First-principles data

cubic ScV2Sb [#225] by r2SCAN meta-GGA => site magnetic moment (max.) 2.73 μ_B, volume magnetization μ_0M 0.00 T, E(lowest non-FM order) − E(FM) -482.9 meV per magnetic atom
rhombohedral ScMoO3 [#161] by r2SCAN meta-GGA => site magnetic moment (max.) 1.49 μ_B, volume magnetization μ_0M 0.00 T, E(lowest non-FM order) − E(FM) -149.8 meV per magnetic atom
monoclinic CrBr2 [#12] by r2SCAN+U+rVV10 => site magnetic moment (max.) 3.56 μ_B, volume magnetization μ_0M 0.00 T, E(lowest non-FM order) − E(FM) -10 meV per magnetic atom
tetragonal Li5Ni2O2F5 [#139] by r2SCAN+U => site magnetic moment (max.) 1.66 μ_B, volume magnetization μ_0M 0.00 T, E(lowest non-FM order) − E(FM) -80 meV per magnetic atom
tetragonal Mn3RhB [#99] by GGA-PBE => site magnetic moment (max.) 2.35 μ_B, volume magnetization μ_0M 0.00 T, absolute spin polarisation at the Fermi level 0.0 %
Cs2NaMnF6 [C2/m] by r2SCAN+U (remark: the magnetic order is undecided) => site magnetic moment (max.) 3.31 μ_B, volume magnetization μ_0M 0.27 T, E(lowest non-FM order) − E(FM) 0.0 meV per magnetic atom
NaMnO2 [Pmmn] by r2SCAN+U+rVV10 => site magnetic moment (max.) 3.30 μ_B, volume magnetization μ_0M 0.00 T, E(lowest non-FM order) − E(FM) -78 meV per magnetic atom; vs lab value: NaMnO2 (C2/m): ordered moment = 2.92 μB (for Mn)
monoclinic Li2MgMn3O6 [#12] by r2SCAN meta-GGA => site magnetic moment (max.) 4.08 μ_B, E(lowest non-FM order) − E(FM) -57 meV per magnetic atom